{"compound": "Zr2TiN3", "space_group": "Immm, no. 71", "method": "DFT (r2SCAN)", "density [g/cc]": 6.68, "formation energy with respect to competing phases [meV atom⁻¹]": 63, "cohesive energy per atom [eV atom⁻¹]": 6.96, "DOS(EF) [per eV per atom]": 0.38}
{"compound": "Nb5Al2C3", "space_group": "R-3m, no. 166", "method": "anisotropic Eliashberg theory in r2SCAN", "anisotropic Eliashberg Tc (r2SCAN, with any spin-orbit correction) [K]": 0.8}
{"compound": "anti-Ruddlesden-Popper Sr4Sb2O", "space_group": "I4/mmm", "method": "r2SCAN+rVV10, without spin-orbit coupling, over all directions", "me* [m_e]": 0.26}
{"compound": "MnFe3Al4", "space_group": "P4/mmm, no. 123", "method": "Meep, on r2SCAN", "WGP extinction ratio at 193 nm [dB]": 20.4, "wire-grid transmittance T at λ = 193 nm [%]": 33}
{"compound": "Sc6Ir2O", "space_group": "Fm-3m, no. 225", "method": "DFT (r2SCAN)", "calculated energy gap [eV]": 0.00}
{"compound": "Cu2FeGeSe4", "space_group": "I-42m, no. 121", "system": "(1 1 2)-oriented surface", "method": "DFT (r2SCAN)", "remark": "may be polar", "surface energy σ [J m-2]": 0.45}
{"compound": "rock-salt ZrN", "space_group": "Fm-3m", "method": "DFT (r2SCAN)", "ρ(300 K) for 8 nm × 8 nm wire (r2SCAN, SOC-corrected where applicable) [μΩ·cm]": 20.8, "electron transport relaxation time τtr at 300 K (Drude model, r2SCAN, incl. any SOC correction) [fs]": 4.3, "r2SCAN Ziman electron-phonon resistivity at 77 K, SOC-corrected where applicable [μΩ·cm]": 1.39, "r²SCAN intraband plasma frequency with spin-orbit coupling correction, if any [eV]": 8.90, "temperature coefficient of the phonon-limited resistivity at 300 K (r2SCAN, with any spin-orbit correction) [% per K]": 0.421, "ratio of worst-direction to best-direction resistivity in r2SCAN, after any SOC correction": 1.00}
{"compound": "Zr2ZnIn3", "space_group": "I-4m2", "method": "r2SCAN+rVV10", "V/N [Å3/atom]": 20.6}
{"compound": "NiAuBi2", "space_group": "P-3m1, no. 164", "method": "Ziman's formula (on r2SCAN's electron-phonon coupling, with PBEsol's spin-orbit correction)", "temperature coefficient of the phonon-limited resistivity at 300 K (r2SCAN, with any spin-orbit correction) [% per K]": 0.342}
{"compound": "Y2ZrN3", "space_group": "P-3m1, no. 164", "method": "DFT (r2SCAN)", "degree of cancellation of the positive thermal expansivity contribution by negative-γ phonon modes at T = 300 K (r2SCAN meta-GGA) [%]": 0.00, "αV/3 at 300 K (r2SCAN, full QHA) [×10⁻⁶ K⁻¹]": 7.7, "thermal pressure slope ΔPth/ΔT from 300 to 1000 K (r2SCAN) [MPa/K]": 5.01}
{"compound": "As2Se3", "space_group": "C2/m, no. 12", "method": "r2SCAN+rVV10", "net spin moment [μB per atom]": 0.00}
{"compound": "MnSc2O4", "space_group": "Fd-3m, no. 227", "method": "DFT (r2SCAN)", "formation energy from the elements [eV atom⁻¹]": -3.29}
{"compound": "AgZn2GaSe4", "space_group": "I-42m, no. 121", "method": "strained cells' stresses (r2SCAN)", "longitudinal elastic modulus (AMSET input) [GPa]": 94}
{"compound": "Ho6ZnSe4", "space_group": "Cmcm, no. 63", "method": "r2SCAN+rVV10", "density [g/cc]": 8.54, "formation energy with respect to competing phases [meV atom⁻¹]": 30, "DOS(EF) [per eV per atom]": 0.65}
{"compound": "Pr3SnN", "space_group": "Pm-3m", "method": "DFT (r2SCAN)", "ratio of the second-largest to the largest principal plasma energy": 1, "solar absorptance αs (flat surface) [%]": 50, "visible light transmittance of a film 10 nm thick [%]": 33, "−Re(ε)/Im(ε) at a wavelength of 633 nm": 0.00, "spectral reflectance at 633 nm [%]": 47, "633 nm reflectivity contrast between light polarizations [points]": 0}
{"compound": "Li3V2(HPO4)2(PO4)2", "space_group": "P1, no. 1", "system": "double counting: fixed, bands: r2scan, kelvin: 600, wavelength: 633", "method": "r2SCAN+DMFT at 600 K with no U on the anions and a fixed double counting", "633 nm optical reflectivity within DMFT [%]": 11, "DMFT absorption coefficient at 633 nm [per μm]": 0.4, "threshold energy hν for an absorption coefficient of 5 per μm (insulator, DMFT) [eV]": 2.6, "DMFT solar absorptance of an insulating film 200 nm thick [%]": 25}
{"compound": "SrCa2Zn2", "space_group": "Cmmm", "method": "DFT (r2SCAN)", "formation energy from the elements [eV atom⁻¹]": -0.20}
{"compound": "CdI2-type GeI2", "space_group": "P-3m1, no. 164", "experiment": "GeI2 (P-6m2): volume 32.94 Å³/atom (diffraction)", "method": "r2SCAN+rVV10", "V/N [Å3/atom]": 35.5}
{"compound": "CuFeO3", "space_group": "R-3", "method": "r2SCAN+U", "absolute ratio of negative- to positive-Grüneisen mode contributions to thermal expansion at 300 K, calculated with r²SCAN+U [%]": 0.00, "r2SCAN+U full-QHA orientation-averaged linear expansion coefficient αL(300 K) [×10⁻⁶ K⁻¹]": 7.5, "maximum directional thermal expansion coefficient at 300 K (r2SCAN+U) [×10⁻⁶ K⁻¹]": 8.3, "minimum directional thermal expansion coefficient at 300 K (r2SCAN+U) [×10⁻⁶ K⁻¹]": 6.7, "r2SCAN+U linear CTE along the least expanding axis at 300 K [×10⁻⁶ K⁻¹]": 6.7}
{"compound": "Dy2Hg3", "space_group": "R-3m, no. 166", "method": "DFT (r2SCAN)", "formation energy from the elements [eV atom⁻¹]": -0.48}
{"compound": "wurtzite ZnTe", "space_group": "P63mc", "experiment": "volume 27.59 Å³/atom (diffraction)", "method": "DFT (r2SCAN)", "V/N [Å3/atom]": 28.6}
{"compound": "La3FeO6", "space_group": "Cmc21, no. 36", "method": "DFT (r2SCAN)", "V/N [Å3/atom]": 15.8}
{"compound": "LiMnFeO4", "space_group": "Imma", "method": "Boltzmann equation in r2SCAN", "relative coherence contribution to the lattice thermal conductivity at 300 K (BTE, r2SCAN) [%]": 3.04, "mean fractional phonon linewidth ⟨Γ/ω⟩ at T = 300 K from r²SCAN [%]": 1.6}
{"compound": "wolframite-type InVO4", "method": "hybrid DFT (HSE06)", "calculated energy gap [eV]": 3.04}
{"compound": "GeV3O9", "space_group": "Cc, no. 9", "method": "hybrid DFT (HSE06)", "phonon mean free path at 50% cumulative lattice thermal conductivity at 300 K (BTE, HSE06) [nm]": 7.6, "relative contribution of four-phonon processes to the scattering of heat-carrying modes at 300 K, from the Boltzmann transport equation with HSE06 [%]": 34.0}
{"compound": "La10Si8O3", "space_group": "P6/mmm, no. 191", "method": "r2SCAN+rVV10", "G-modulus [GPa]": 52, "tensile modulus [GPa]": 130}
{"compound": "NbCuGe", "space_group": "Pnma, no. 62", "system": "(2 1 0)-oriented surface", "method": "DFT (r2SCAN)", "workfunction [eV]": 4.63}
{"compound": "Li2SnSe3", "space_group": "Cc", "method": "hybrid DFT (HSE06)", "lattice thermal conductivity along the a axis at 300 K from the Boltzmann transport equation with HSE06 [W/mK]": 2.91, "κph,b (300 K, HSE06 BTE) [W/mK]": 2.62, "κL along c at 300 K (HSE06, phonon BTE) [W/mK]": 4.03, "phonon mean free path at 50% cumulative lattice thermal conductivity at 300 K (BTE, HSE06) [nm]": 61.7, "mean phonon thermal conductivity κph at 300 K for isotopically pure material (Boltzmann transport, HSE06) [W/mK]": 3.12, "relative contribution of four-phonon processes to the scattering of heat-carrying modes at 300 K, from the Boltzmann transport equation with HSE06 [%]": 14.0}
{"compound": "LiY6Ni2", "space_group": "Immm", "method": "r2SCAN, for the best-conducting or the mean polarisation", "remark": "above a zero of ε1 at 0.38 eV that is too damped to count", "lowest plasmon energy ħω_p (highest-conductivity or averaged polarization) [eV]": 12.19}
{"compound": "Sc4PtGe3", "space_group": "Pmm2, no. 25", "method": "DFT (r2SCAN)", "net spin moment [μB per atom]": 0.00}
{"compound": "Ag4Au3", "space_group": "Immm, no. 71", "method": "the Boltzmann equation for a metal (r2SCAN, scaled by Ziman's formula, with PBEsol's spin-orbit correction)", "r2SCAN Ziman electron-phonon resistivity at 77 K, SOC-corrected where applicable [μΩ·cm]": 0.72}
{"compound": "BaMnPF", "space_group": "P4/nmm, no. 129", "method": "DFT (r2SCAN)", "bulk modulus B0 [GPa]": 57}